{"formula": "In2AgZn", "sg": "Pm", "xc": "BEEF-vdW", "V/N [A^3/atom]": 23.0}
{"formula": "cubic Hf-Au-Al compound HfAuAl", "sg": "F-43m", "case": "(001) biaxial strain, ε = +1%", "xc": "PET-OMAD-S (machine-learned potential)", "V/N [A^3/atom]": 20.3}
{"formula": "monoclinic magnesium beryllium oxide MgBe3O4", "sg": "Cm", "xc": "r2SCAN", "volumetric mass density [g cm⁻³]": 2.962, "nearest-neighbor distance averaged over all atoms [Å]": 1.673, "a [Å]": 10.35, "cell parameter along the b axis [Å]": 2.834, "c [Å]": 4.969, "lattice angle β of the conventional cell [°]": 117.5}
{"formula": "orthorhombic ordered BeHg0.5Zn0.5Te2", "sg": "Pmm2", "xc": "N12", "formation energy from the elements [eV atom⁻¹]": -0.21}
{"formula": "full-Heusler MnCo2Ge", "case": "pressurized to 5 GPa", "xc": "HISS", "computed bandgap energy [eV]": 0.00, "lab value": "MnCo2Ge (L21 Heusler, Fm-3m) at ambient pressure: band gap = 0 eV (metallic, no gap)"}
{"formula": "orthorhombic La4AsTe3", "sg": "Cmmm", "xc": "LDA", "V/N [A^3/atom]": 31.0}
{"formula": "tetragonal InGa2P2As", "sg": "I-4m2", "xc": "PBEsol", "remark": "without LO-TO splitting", "highest Γ-point phonon frequency [cm⁻¹]": 347}
{"formula": "monoclinic lanthanum yttrium palladium oxide LaY3Pd4O10", "sg": "Pm", "xc": "PBEsol", "average ε_∞": 7.476, "orientationally averaged refractive index in the long-wavelength limit": 2.734}
{"formula": "triclinic Na3InI2Cl4", "sg": "P-1", "xc": "PBEsol", "average ε_∞": 3.346, "orientationally averaged refractive index in the long-wavelength limit": 1.829}
{"formula": "tetragonal Ru-In compound RuIn3", "sg": "P4_2/mnm", "case": "[110] axis strained by +2.4%, remaining dimensions unchanged", "xc": "MACE-MPA-0 (machine-learned potential)", "strain-induced change in total energy [meV/atom]": 6.268, "σ (uniaxial, tension positive) [GPa]": 3.581}
{"formula": "hexagonal ordered Mo0.25W0.75Te2", "sg": "P-6m2", "xc": "PET-MAD-S 1.6 (machine-learned potential)", "remark": "doubtful: it includes the strain energy of another functional's geometry", "enthalpy of mixing ΔH_mix from the P-6m2 end members MoTe2 and WTe2 [meV/atom]": 2.946}
{"formula": "orthorhombic cadmium zinc selenide Cd2ZnSe3", "sg": "Cmc2_1", "xc": "r2SCAN", "lowest optical-branch frequency at the BZ center (negative for an imaginary mode) [cm⁻¹]": 30.72, "mean κ_lat (T = 300 K) [W/(m·K)]": 4.433, "direction-averaged lattice contribution to the thermal conductivity at 300 K with every element isotopically pure [W/(m·K)]": 4.503, "lab value": "Cd2ZnSe3 (alloy, P63mc): thermal conductivity = 2.449 W/(m K) (295 K, photopyroelectric diffusivity and effusivity)"}
{"formula": "orthorhombic potassium lithium titanium selenide K2Li2TiSe4", "sg": "C222", "xc": "PBEsol", "incompressibility [GPa]": 18}
{"formula": "tetragonal tin telluride Sn3Te", "sg": "P4/mmm", "xc": "MS0", "V/N [A^3/atom]": 29.2}
{"formula": "orthorhombic Ta-Al-W-Ti compound Ta2AlW6Ti3", "sg": "Imm2", "xc": "EAM (force field)", "Hill shear modulus [GPa]": 88.51, "Young's modulus (Voigt–Reuss–Hill average) [GPa]": 232.2, "highest zone-center phonon frequency of the computed cell [cm⁻¹]": 306.5, "enthalpy of mixing ΔH_mix from the Imm2 end members TaW2Ti and AlW2Ti [meV/atom]": 8.515, "Poisson's ratio (Hill)": 0.312, "longitudinal wave velocity of the polycrystalline aggregate [km s⁻¹]": 4.907}
{"formula": "tetragonal W-Ru-Ni compound WRu2Ni", "sg": "P4/mmm", "case": "under uniaxial strain of -2% in the [001] direction", "xc": "r2SCAN", "lowest optical-branch frequency at the BZ center (negative for an imaginary mode) [cm⁻¹]": 118.5}
{"formula": "trigonal ordered Sn0.5Ge1.5C", "sg": "P3m1", "case": "(0001) in-plane biaxial strain of +1.6%, no out-of-plane cell relaxation", "xc": "r2SCAN+D3(BJ)", "computed bandgap energy [eV]": 0.00}
{"formula": "stannite Cu2HgSnS4", "case": "(001) biaxial strain, ε = +1.5%", "xc": "r2SCAN", "remark": "without LO-TO splitting", "highest Γ-point phonon frequency [cm⁻¹]": 339}
{"formula": "orthorhombic Hg4MnSe2Te3", "sg": "Imm2", "xc": "PBEsol", "remark": "not the ground state", "longitudinal wave velocity of the polycrystalline aggregate [km s⁻¹]": 2.919, "transverse elastic wave velocity in the polycrystal [km s⁻¹]": 1.324, "Θ_D (elastic) [K]": 141.1}
{"formula": "orthorhombic Fe-Co compound Fe3Co2", "sg": "Fmmm", "xc": "HSE06", "computed bandgap energy [eV]": 0.00}
{"formula": "cubic Sr-La-Cu-Ga compound SrLaCuGa", "sg": "F-43m", "xc": "MS-B86bl", "formation energy from the elements [eV atom⁻¹]": -0.21}
{"formula": "trigonal SnPt2S4Se2", "sg": "P3m1", "case": "under uniaxial strain of -1.5% in the [1-100] direction", "xc": "r2SCAN+D3(BJ)", "lowest optical-branch frequency at the BZ center (negative for an imaginary mode) [cm⁻¹]": 22.46}
{"formula": "monoclinic ordered Cs0.5Rb0.5AuClF2", "sg": "Cm", "xc": "PBEsol", "lowest optical-branch frequency at the BZ center (negative for an imaginary mode) [cm⁻¹]": 30.16}
{"formula": "Li2SrBr4", "sg": "C2/m", "xc": "r2SCAN", "V/N [A^3/atom]": 31.0}
{"formula": "orthorhombic Pt-Ag-Cu compound PtAg2Cu", "sg": "Cmmm", "case": "constrained to the PtPd2Cu lattice", "xc": "r2SCAN", "mean density of states in a window of roughly ±0.2 eV centred on E_F [states/eV per atom]": 0.306, "Fermi velocity averaged over the Fermi surface [10⁵ m/s]": 8.610, "isotropically averaged Drude plasma energy [eV]": 6.942, "direction-averaged ρλ [10⁻¹⁶ Ω m²]": 9.925}
{"formula": "cubic Ta-Ni compound Ta3Ni", "sg": "Pm-3n", "case": "constrained to the Ta3Pd lattice", "xc": "PBEsol", "lowest optical-branch frequency at the BZ center (negative for an imaginary mode) [cm⁻¹]": 82.18}
{"formula": "rhombohedral CoNiGeSi3", "sg": "R3m", "xc": "SevenNet-l3i5 (machine-learned potential)", "elastic stiffness coefficient c44 [GPa]": 29.17, "Poisson's ratio (Hill)": 0.406, "longitudinal wave velocity of the polycrystalline aggregate [km s⁻¹]": 6.009, "transverse elastic wave velocity in the polycrystal [km s⁻¹]": 2.385, "Θ_D (elastic) [K]": 337.8}
{"formula": "rhombohedral CGe2Si2", "sg": "R3m", "xc": "PET-OMAD-S (machine-learned potential)", "formation energy from the elements [eV atom⁻¹]": 0.35}
{"formula": "MnCoRuSn", "sg": "Pmmm", "xc": "HSEsol", "computed bandgap energy [eV]": 0.00}
{"formula": "NbTi5C6", "sg": "P-3m1", "xc": "PET-OMat-S (machine-learned potential)", "V/N [A^3/atom]": 10.4}
{"formula": "cubic cesium mercury selenide Cs2HgSe", "sg": "Fm-3m", "xc": "PBEsol", "lowest optical-branch frequency at the BZ center (negative for an imaginary mode) [cm⁻¹]": 38.10, "average ε_∞": 6.724, "orientationally averaged refractive index in the long-wavelength limit": 2.593, "optical birefringence (extraordinary minus ordinary)": 0.000}
{"formula": "cubic gadolinium hexaboride", "sg": "Pm-3m", "xc": "PET-OMat-S (machine-learned potential)", "V/N [A^3/atom]": 9.9, "lab value": "volume = 9.93 Å³/atom (diffraction)"}